1. SnGeS2 [Pmc21], sheet, 2 layers: r2SCAN+rVV10 computed band gap 1.23 eV
2. chromium disilicide [I4/mmm], (110) surface plane, film 4.3 angstroms in thickness: PBEsol (remark: doubtful) surface energy per unit area 2.23 J m-2
3. gallium monotelluride, neutral Ga vacancy (VGa) (site 3 of 3) in a sheet, cell size N_atoms = 36: PBE geometric thickness (center to center of the outermost atoms) 5.456 Å, avg. 1NN radial relaxation around the defect (+ outward, − inward) 0.250 Å, largest displacement of a host atom 0.560 Å
4. CdGeS2 [Pm]: PBE computed band gap 0.00 eV
5. hexagonal gallium monosulfide, 2D slab, 2-layer-thick film: r2SCAN+D3(BJ) computed smallest direct gap 2.778 eV; vs experimental value: bulk GaS (P63/mmc): smallest direct gap = 3.05 eV
6. rock salt zirconium(III) nitride, neutral Zr vacancy (VZr), cell size N_atoms = 32: PBEsol density of states within about 0.4 eV of the Fermi energy 0.317 states/eV per atom
7. hcp Cu [P63/mmc], neutral B interstitial, 36-atom cell, from the pure elements: PET-OMat-S (machine-learned potential) E_f 1.48 eV
8. tungsten mononitride [P-3m1], neutral W vacancy (VW), in the tungsten-rich limit, using a cell of 36 atoms: PBEsol E_f -0.70 eV
9. TiVO4 (titanium vanadium oxide) [P-421m], (100) surface plane, film 4.6 angstroms in thickness: PBEsol density of states within about 0.2 eV of the Fermi energy 0.386 states/eV per atom, spin polarization around the Fermi energy 93.67 %, largest single-site spin moment (m_max) 0.642 μ_B
10. ordered Sn0.125Ge0.875 [P3m1], Sn-site As (AsSn), 1 of 4 replaced: GFN1-xTB (tight binding) computed E_LUMO − E_HOMO 0.000 eV
11. CuPt-type In0.5Ga0.5P, (11-20) surface plane, film 7.9 angstroms in thickness: LDA CBM depth below vacuum 4.32 eV
12. TaNbO5 (tantalum niobium oxide) [P1]: r2SCAN atomic volume 12.8 Å^3/atom